CeSbTe, thin (001)-oriented layer, about 9 Å thick, with S for the outermost Te by PBEsol => net magnetization 0.24 μB per atom
pentaniobium trisilicide (Nb5Si3) (No. 69), Sb dopant on a Si site (site 3 of 3), 1 in 12 by r2SCAN => average DOS within approximately ±0.4 eV of the Fermi level 0.435 states/eV per atom
SrTaNO2 (No. 6) by HSE06 => theoretical maximum gap around the Fermi energy 2.053 eV, theoretical energy of the lowest unoccupied state relative to the highest occupied state 2.053 eV [lab value: SrTaNO2 (alloy, I4/mcm): band gap 2.16 eV (diffuse reflectance)]
SiGeSb2Se6 (No. 146) by rev-vdW-DF2 (remark: doubtful: the gap is so narrow that the bands may be inverted) => hole effective mass (harmonic mean over directions) 0.337 mₑ
B-diniobium pentoxide (No. 15), Y dopant on a Nb site, 12.5% Y by HSE06 => net spin magnetisation per cell 2 μ_B, largest single-site spin moment (m_max) 0.624 μ_B
Pd2Ni3GeSi3 (Amm2) by HSE06 => average DOS within approximately ±0.2 eV of the Fermi level 0.250 states/eV per atom
BeHg3S4 (No. 215) by SevenNet-0 (machine-learned potential) => Hill-averaged shear modulus GH 20.48 GPa, isotropic Young's modulus in the Voigt–Reuss–Hill (VRH) scheme 54.51 GPa, elastic tensor component C11 71.11 GPa, elastic tensor component C12 44.82 GPa, elastic tensor component C44 27.58 GPa, Γ-point frequency of the computational cell's topmost phonon branch 455.9 cm⁻¹
Sn3Ge5Si6 (No. 1), Pb dopant on a Sn site (next to 1 Ge, 1 Si and 2 Sn), 1 in 6 by HSE06 => theoretical energy of the lowest unoccupied state relative to the highest occupied state 0.159 eV
Ti2MnIr2CoAl2 (No. 115), Zn dopant on a Mn site, 1 in 4 by PBEsol+DMFT => maximum PM-phase persistent d-shell moment 1.780 μ_B, maximum short-time (τ = 0) d-shell moment 2.498 μ_B
Ba2RhPdGa (No. 129), (101)-oriented surface, 8.5 Å film by HSE12 => average DOS within approximately ±0.2 eV of the Fermi level 0.401 states/eV per atom
NaMg2AlSe4 (No. 121), (100)-oriented surface, 6.3 Å film by SOGGA => valence band maximum below the vacuum level 5.32 eV
LaCoGa6 (P4/mmm), In substituting for Ga (next to 2 Co and 3 Ga), 1 in 24 by r2SCAN => average DOS within approximately ±0.4 eV of the Fermi level 0.395 states/eV per atom
TiCoSi (No. 189) by OFR2 (remark: doubtful: the average over energy may be far from the value at the Fermi level itself, and can even change the other way) => average DOS within approximately ±0.4 eV of the Fermi level 0.673 states/eV per atom
MgRh2NiC (No. 123) by r2SCAN => unit cell dimension a 4.045 Å, c-axis length 3.763 Å
MoCr2 (P63/mmc) by PBEsol => volume 12.7 Å3/atom
η2-AlCu (C2/m), Ga substituting for Al (next to 5 Al and 6 Cu), 1 in 15 by SevenNet-l3i5 (machine-learned potential) => substitutional energy 0.16 eV